{"formula": "PtVGe", "sg": "No. 11", "xc": "SevenNet-l3i5 (machine-learned potential)", "remark": "doubtful: it relaxed to a cell whose proportions differ from the given one's by over 8%; without LO-TO splitting", "highest zone-center phonon [cm⁻¹]": 274}
{"formula": "Sc3Cu2Li", "sg": "P4/mmm", "case": "on the lattice of Sc3Cu2Zn", "xc": "HSE06", "bulk modulus [GPa]": 69}
{"formula": "B1 zinc oxide", "xc": "r2SCAN", "volume [Å³ per atom]": 9.7, "experiment": "ZnO (P63mc): volume 11.80 Å³/atom (diffraction)"}
{"formula": "Fe2CaSi2", "sg": "No. 139", "case": "-1% [001] uniaxial strain", "xc": "SOGGA11", "volume [Å³ per atom]": 16.3}